Computed values

Task: estimate the DFT (r2SCAN) result for Ag2CuSn (P2_1/m).
Answer: density of states within about 0.2 eV of the Fermi level 0.243 states/eV per atom

Q: What does DFT (r2SCAN) give for Fe3Si (Fm-3m)?
A: The density of states within about 0.2 eV of the Fermi level is 0.699 states/eV per atom, the mean Fermi velocity is 4.188 10⁵ m/s, the spin polarisation near the Fermi level is -40.26 % and the largest spin moment on one atom is 2.641 μB.
Experiment gives Fe3Si (Fm-3m) an ordered moment of 2.4 μB (for Fe).

Q: What does DFT (PBE) give for a (0001) slab of NbSi2 (roughly 13 angstroms thick)?
A: The density of states within about 0.2 eV of the Fermi level is 0.692 states/eV per atom.

Task: estimate the WC result for a (100)-oriented surface of FeCoSi4 (C2/m) (t_film = 12.3 Å) (remark: doubtful).
Answer: density of states within about 0.2 eV of the Fermi level 0.609 states/eV per atom

Task: estimate the DFT (PBE) result for WPtPd (Imm2).
Answer: density of states within about 0.2 eV of the Fermi level 0.560 states/eV per atom and mean Fermi velocity 5.130 10⁵ m/s

Q: What does DFT (PBE) give for a (10-10)-oriented surface of TaN (P-62m) (t_film = 10.6 Å)?
A: The density of states within about 0.2 eV of the Fermi level is 0.447 states/eV per atom.

Q: What does DFT (r2SCAN) give for a (10-10)-oriented surface of hexagonal close-packed Pb (t_film = 9.0 Å)?
A: The density of states within about 0.2 eV of the Fermi level is 0.577 states/eV per atom.

Q: What does DFT (PBEsol) give for the (010) surface of Ti2TaMo3 (Cmmm) (6.9 Å film)?
A: The density of states within about 0.2 eV of the Fermi level is 1.157 states/eV per atom.

Task: estimate the PW91 result for a (10-10)-oriented surface of VMoN2 (P-3m1) (t_film = 9.7 Å).
Answer: density of states within about 0.2 eV of the Fermi level 0.523 states/eV per atom

Q: What does DFT (LDA) give for a (010)-oriented surface of ordered W0.5Mo0.5 (Cmmm) (t_film = 11.1 Å)?
A: The density of states within about 0.2 eV of the Fermi level is 0.799 states/eV per atom.

Q: What does DFT (PBE) give for the (100) surface of Mn2InB2 (Cmmm) (8.6 Å film) (remark: doubtful)?
A: The density of states within about 0.2 eV of the Fermi level is 1.008 states/eV per atom.

Q: What does DFT (PBE) give for a (110)-oriented surface of body-centered cubic Mo (t_film = 4.4 Å)?
A: The density of states within about 0.2 eV of the Fermi level is 1.074 states/eV per atom.